Computed values

With RPBE against the same mixture relaxed again, we obtain for YCa2Se (P4/nmm) (compare: mixture) an E_RPBE(compound) − E_RPBE(competing-phase mixture) of 148 meV per atom. Calculations on Sc11Zn12MgO12 (P-1) (nonmagnetic calculation) with r2SCAN meta-GGA yield a mean atomic volume of 14 A^3/atom. With r2SCAN+rVV10, we obtain for MoCrGaTe4 (P-1) a formation enthalpy of -0.3 eV per atom. With r2SCAN meta-GGA, we obtain for Nb2V4O9 (Cc) (remark: the magnetic order is undecided) a maximum on-site magnetic moment of 1.82 μB, a μ_0M_s of 0.00 T and a ferromagnetic stabilization energy relative to the lowest competing magnetic order of -234 meV per magnetic atom. With r2SCAN meta-GGA, we obtain for W9Si5 (I4/mcm) a magnetic moment per atom of 0.0 μB per atom. Calculations on B1 LiBr with HSE06 hybrid DFT yield a computed smallest valence-to-conduction band separation at the same k-point of 6.31 eV. As measured, it has a band gap of 7.6 eV. Calculations on Ga3LaO3 (Pmma) with r2SCAN meta-GGA yield a formation enthalpy of -1.9 eV per atom. With r2SCAN meta-GGA, we obtain for PbTcNa2 (P4/nmm) a mean atomic volume of 26 A^3/atom. With GGA-PBEsol, we obtain for the Fe7B3(10-10) surface (P63mc) a surface formation energy of 3.0 J/m². Calculations on Ir2Ni2S5 (Cm) with r2SCAN+rVV10 yield a ρ of 7.59 g cm⁻³, a formation energy ΔEcp relative to the most competing phases of 9 meV per atom, a cohesive energy per atom of 4.99 eV per atom and a total DOS at the Fermi energy of 0.36 per eV per atom. Calculations on Al2O3 (P61) with HSE06 hybrid DFT yield a computed smallest valence-to-conduction band separation at the same k-point of 6.35 eV. In experiments on Al2O3 (R-3c), the band gap is 9.0 eV. Calculations on ZnRhW2 (P4/nmm) with r2SCAN meta-GGA yield a formation enthalpy of -0.2 eV per atom.